{"formula": "gadolinium silver germanide GdAgGe", "sg": "P-62m, hexagonal", "xc": "HSEsol", "remark": "in its own antiferromagnetic order", "net spin moment [μB/atom]": 0.00}
{"formula": "full-Heusler Fe2VSn", "xc": "r2SCAN", "remark": "in its own antiferromagnetic order", "net spin moment [μB/atom]": 0.00}
{"formula": "B20 manganese monosilicide", "sg": "P2_13, cubic", "experiment": "saturation moment per atom = 0.2 μB (below Curie temperature)", "xc": "optB86b-vdW", "net spin moment [μB/atom]": 0.48}
{"formula": "h-holmium manganite", "xc": "optB86b-vdW", "remark": "in its own antiferromagnetic order; 4f moments left out", "net spin moment [μB/atom]": 0.00}
{"formula": "manganese phosphorus trisulfide (MnPS3)", "sg": "C2/m, monoclinic", "xc": "B3LYP", "remark": "it relaxed far from the starting structure; in its own antiferromagnetic order", "net spin moment [μB/atom]": 0.00}
{"formula": "ytterbium silver germanide YbAgGe", "sg": "P-62m, hexagonal", "xc": "PBE", "net spin moment [μB/atom]": 0.00}
{"formula": "MgCr2O4", "sg": "Fd-3m", "xc": "PBEsol", "remark": "in its own antiferromagnetic order", "net spin moment [μB/atom]": 0.00}
{"formula": "nickel silicide Ni31Si12", "sg": "P321, trigonal", "xc": "PBE+D3", "net spin moment [μB/atom]": 0.00}
{"formula": "AlV4S8", "sg": "F-43m", "xc": "LDA", "net spin moment [μB/atom]": 0.00}
{"formula": "A15 vanadium-gallium", "sg": "Pm-3n, cubic", "xc": "r²SCAN0", "remark": "in its own antiferromagnetic order", "net spin moment [μB/atom]": 0.00}
{"formula": "helvine (Be3Mn4Si3O12S)", "xc": "r2SCAN", "remark": "in its own antiferromagnetic order", "net spin moment [μB/atom]": 0.00}
{"formula": "intermetallic CoGa3", "sg": "P4_2/mnm, tetragonal", "xc": "r²SCAN+D3", "net spin moment [μB/atom]": 0.00}
{"formula": "magnetite (iron(II,III) oxide)", "experiment": "saturation moment per atom = 0.586 μB (magnetite, 0 K)", "xc": "r²SCAN+D3", "remark": "D3 may have made this false", "net spin moment [μB/atom]": 0.57}
{"formula": "MnP-type IrSi", "sg": "Pnma", "xc": "LDA", "net spin moment [μB/atom]": 0.00}
{"formula": "spinel mercury chromium sulfide", "experiment": "saturation moment per atom = 0.757 μB (spinel, 4 K)", "xc": "r²SCAN+rVV10", "net spin moment [μB/atom]": 0.86}
{"formula": "NaVSi2O6", "sg": "C2/c", "xc": "rev-vdW-DF2", "net spin moment [μB/atom]": 0.20}
{"formula": "intermetallic HoIr", "sg": "Pm-3m, cubic", "xc": "rev-vdW-DF2", "remark": "4f moments left out", "net spin moment [μB/atom]": 0.00}
{"formula": "europium bismuth tungsten oxide EuBiW2O9", "sg": "Pnma, orthorhombic", "xc": "HSE06", "net spin moment [μB/atom]": 0.46}
{"formula": "C14 ScMn2", "sg": "P63/mmc", "xc": "vdW-DF2", "remark": "in its own antiferromagnetic order", "net spin moment [μB/atom]": 0.00}
{"formula": "lacunar spinel GaNb4S8", "xc": "revPBE+D3", "net spin moment [μB/atom]": 0.00}
{"formula": "cubic cobalt diselenide", "xc": "PBEsol", "net spin moment [μB/atom]": 0.00}
{"formula": "covellite copper(II) sulfide", "sg": "P6_3/mmc, hexagonal", "xc": "AM05", "net spin moment [μB/atom]": 0.00}
{"formula": "iron germanide Fe2Ge3", "sg": "P-4c2, tetragonal", "xc": "HSEsol", "net spin moment [μB/atom]": 0.00}
{"formula": "Heusler Cu2MnIn", "experiment": "saturation moment per atom = 1 μB (moment per Mn)", "xc": "r²SCANh", "net spin moment [μB/atom]": 1.03}
{"formula": "Fe2MnSi", "sg": "Fm-3m", "experiment": "saturation moment per atom = 0.525 μB (magnetization)", "xc": "r²SCAN+rVV10", "remark": "in its own antiferromagnetic order", "net spin moment [μB/atom]": 0.00}
{"formula": "intermetallic LaIr3", "sg": "R-3m, rhombohedral", "xc": "rev-vdW-DF2", "net spin moment [μB/atom]": 0.00}
{"formula": "intermetallic Ti2Ga", "sg": "P6_3/mmc, hexagonal", "xc": "vdW-DF2", "net spin moment [μB/atom]": 0.00}
{"formula": "D022 VPt3", "sg": "I4/mmm", "experiment": "saturation moment per atom = 0.025 μB (4.2 K, high-field magnetization to 150 kOe)", "xc": "SCAN", "remark": "in its own antiferromagnetic order", "net spin moment [μB/atom]": 0.00}
{"formula": "CoPS3", "sg": "C2/m", "xc": "optB88-vdW", "remark": "in its own antiferromagnetic order", "net spin moment [μB/atom]": 0.00}
{"formula": "α-chromia", "xc": "LDA", "remark": "in its own antiferromagnetic order", "net spin moment [μB/atom]": 0.00}
{"formula": "B1 cerium nitride", "xc": "rev-vdW-DF2", "net spin moment [μB/atom]": 0.17}
{"formula": "pentavanadium trisilicide (V5Si3)", "sg": "I4/mcm, tetragonal", "xc": "r²SCAN-L", "net spin moment [μB/atom]": 0.00}